DFT results

Formula & Space group & System & Functional & Atomic volume [Å³ per atom] & experiment \\
\hline
beta-brass (ZnCu) & No. 221 & - & DFT-PBE & 12.9 & volume 12.77 Å³/atom (diffraction) \\
hcp lutecium & - & ε_[0001] = -2.25%, uniaxial & DFT (r2SCAN) & 28.7 & unstrained Lu (P63/mmc): volume 29.50 Å³/atom (diffraction) \\
CsCl-type caesium auride & No. 221 & ε_[001] = +2.4%, uniaxial & SevenNet-l3i5+D3(BJ) (machine-learned potential) & 38.8 & unstrained CsAu (Pm-3m): volume 38.71 Å³/atom (diffraction) \\
NiAuSi4 & P4/mmm & at 4.5 GPa & DFT-PBE & 15.3 & - \\
tetragonal Fe$_2$Co$_3$Ni$_3$ & No. 115 & - & DFT-PBE & 11.1 & - \\
monoclinic Au$_2$Ni$_3$Sn$_2$ & No. 8 & ε_[010] = -1.6%, uniaxial & PET-OMat-S (machine-learned potential) & 16.8 & - \\
tetragonal scandium orthotantalate & No. 115 & - & MACE-MPA-0 (machine-learned potential) & 10.8 & - \\
orthorhombic Hf$_2$Ti$_2$CN$_3$ & No. 25 & (010)-plane biaxial strain: +1.5% & PET-OMAD-S (machine-learned potential) & 10.8 & - \\
Co3 Ir3 Mo1 Ti1 & P-4m2 & -1% biaxial strain in the (001) plane & DFT-PBE & 13.0 & - \\
orthorhombic YSc$_2$N$_3$ & No. 71 & ε_[100] = +0.5%, uniaxial & DFT-PBEsol & 12.3 & - \\
hexagonal W$_4$GaAlC$_2$ & No. 187 & ε_[0001] = +1%, uniaxial & DFT-PBE & 13.4 & - \\
orthorhombic nickel monosilicide & No. 62 & under 12 GPa & DFT (r2SCAN) & 11.2 & NiSi (Pnma) at ambient pressure: volume 12.15 Å³/atom (diffraction) \\
hexagonal Hf$_6$MoGa$_2$ & No. 189 & - & PET-OMat-S (machine-learned potential) & 20.3 & - \\
monoclinic SnGeSi$_4$ & No. 8 & ε_[100] = +0.8%, uniaxial & DFT (r2SCAN) & 24.6 & - \\
tetragonal PtPb$_4$ & No. 125 & (100)-plane biaxial strain: -0.75% & EAM (force field) & 29.0 & unstrained PtPb4 (P4/nbm): volume 26.55 Å³/atom (diffraction) \\
trigonal InGa$_2$N$_3$ & No. 156 & - & DFT-PBE & 13.2 & - \\
HfSi3C4 & P3m1 & - & GFN1-xTB (tight binding) & 12.6 & - \\
trigonal TiSi$_3$O$_8$ & No. 143 & under 1.5 GPa & MACE-MPA-0 (machine-learned potential) & 16.8 & - \\
Ni3Fe3Sn2 & P-6m2 & - & DFT-PBEsol & 12.8 & - \\
rhombohedral Cd$_2$STe & No. 160 & under 1 GPa & Stillinger-Weber (force field) & 28.5 & - \\
B2 IrGa & - & - & RPBE & 14.6 & volume 13.55 Å³/atom (diffraction) \\
rhombohedral CdZn$_4$Se$_5$ & No. 160 & - & PET-OMat-S (machine-learned potential) & 24.8 & - \\
InGaSbAs & R3m & - & AM05 & 29.2 & - \\
trigonal In$_3$PAs$_2$ & No. 156 & - & DFT-PBEsol & 27.2 & - \\
tetragonal HfZr$_3$O$_8$ & No. 115 & (001)-plane biaxial strain: +0.5% & PET-OMat-S (machine-learned potential) & 11.6 & - \\
rhombohedral KLiTa$_2$O$_6$ & No. 146 & - & DFT-PBEsol & 12.3 & - \\
cubic perovskite potassium tin triiodide & No. 221 & - & DFT (r2SCAN) & 47.3 & - \\
Cd3HgTe2Se2 & Pm & - & PET-OMAD-S (machine-learned potential) & 31.2 & - \\
WSeTe & P-3m1 & P-3m1 order with 0% unlike pairs & rev-vdW-DF2 & 22.9 & - \\
Ge3C2 & Imm2 & at 16 GPa & DFT (LDA) & 12.3 & - \\
trigonal Zn$_3$S$_2$Te & No. 156 & - & DFT-PBE & 23.1 & - \\
HfN & P-6m2 & - & DFT-PBEsol & 11.6 & HfN (Fm-3m): volume 11.53 Å³/atom (diffraction) \\